Calculated properties

Q: What does r2SCAN+rVV10 give for cubic W₂ZrO₈ in P2₁3, cubic?
A: The bulk elastic modulus is 101 GPa.
When it is measured, the bulk modulus is 75.5 GPa (alpha, cubic, single crystal, 300 K, pulse-echo ultrasound).

Q: What does r2SCAN0 give for monoclinic ZnBa₂Si₂O₇ in C2/c, monoclinic?
A: The calculated min. direct gap is 7.23 eV.

Task: estimate the r2SCANh result for Na2Te in Fm-3m (on the r2SCAN+rVV10 structure).
Answer: calculated band gap 3.2 eV

Q: What does revPBE+D3 give for tetragonal ZnNd₂BaO₅ in I4/mcm, tetragonal?
A: The cell volume per atom is 15 Å³ per atom.
In experiments on it, the volume is 14.72 Å³/atom (diffraction).

Task: estimate the BLYP result for monoclinic V₂Ba₂Te₂O₁₁ in P2₁/m, monoclinic.
Answer: enthalpy of formation -2.3 eV per atom

Task: estimate the AM05 result for α-Mg (remark: without LO-TO splitting).
Answer: highest phonon wavenumber at q = 0 (without LO–TO splitting) 256 cm-1
Measurements on it find a highest zone-centre phonon of 7.23 THz (hcp, 290 K, Γ3+ mode, from force-constant fit to measured phonon data).

Task: estimate the rev-vdW-DF2 result for orthorhombic FeLuO₃.
Answer: calculated min. direct gap 0.48 eV
In experiments on FeLuO3 (Pnma), the optical gap is 2.06 eV (orthorhombic perovskite, powder, UV-visible absorbance).

Task: estimate the r2SCAN+D3 result for Hf2SnC MAX phase in P63/mmc.
Answer: c33 271 GPa, c44 109 GPa and c66 99.5 GPa